First-principles data

| Compound | Symmetry | Case | experiment | Method | Remark | Result |
|---|---|---|---|---|---|---|
| BeZnGa2As2Te2 | P2, monoclinic | - | - | r2SCAN | - | calculated E_g (direct) 1.50 eV |
| ScGaO3 | Pnma | (102) surface, against: SiC | - | r2SCAN | about 0.6 eV less on a face of like energy | semilocal ionization energy 7.77 eV; electron affinity (semilocal DFT) 2.57 eV |
| Gd3In5 | Cmcm, orthorhombic | - | - | r2SCAN | - | calculated density 8.25 g/cm^3; energy relative to the most stable decomposition products -20 meV per atom; cohesive energy per atom 3.60 eV/atom; density of states at the Fermi energy 0.54 per eV per atom |
| GdNi3 | P63/mmc | neutral Ni vacancy, Ni-rich | - | r2SCAN | - | defect formation energy 0.93 eV |
| Pr4Th6H6Se15 | P-6, hexagonal | - | - | r2SCAN | - | elongation of the Wulff shape 2.61; equilibrium morphology flatness 1; Wulff area ratio A_{hkl}/A_total for the dominant form 78 %; area-weighted mean surface energy from the Wulff construction 0.47 J/m2; formation energy at a particle size of 5 nm -1.713 eV/atom; sphericity of the equilibrium crystal shape 0.82 |
| Pd5B2 | P-3m1, trigonal | - | Pd5B2 (C2/c): volume 12.26 Å³/atom (diffraction) | r2SCAN | - | volume per atom 12.8 Å³/atom |
| SrCa2Ni3Ir3 | C2, monoclinic | - | - | r2SCAN | - | B_0 133 GPa |
| (0001)-oriented AlB2-type beryllium diboride surface | - | - | - | r²SCAN+rVV10 | perhaps lowered by a distortion | surface formation energy 1.61 J/m2 |
| Ca2TaRu2 | I4/mmm, tetragonal | - | - | r2SCAN | - | net magnetic moment μ 0.00 Bohr magnetons per atom |
| Zn4GaAlAs2Se4 | P2 | carriers: holes | - | HSE06 | - | smallest eigenvalue of the hole effective mass tensor (HSE06, spin-orbit interaction neglected) 0.50 m₀; hole mass m_h (max. over directions, HSE06 w/o SOC) 0.80 m₀; assured hole density-of-states effective mass (HSE06, without SOC) 1.01 m₀; N_v*K* for holes (HSE06 without SOC) 2.2; assured hole complexity factor calculated with the HSE06 hybrid functional neglecting spin–orbit coupling 2.2; smallest same-k energy spacing of the two uppermost valence bands near the band edge in HSE06 without spin-orbit interaction 0.01 eV |
| (0001)-oriented TiNb13ReB30 surface | P-6m2, hexagonal | - | - | r2SCAN | - | vacuum work function 4.13 eV |
| (201)-oriented Li5SbTe surface | P4/mmm, tetragonal | - | - | r²SCAN+rVV10 | - | surface formation energy 0.54 J/m2 |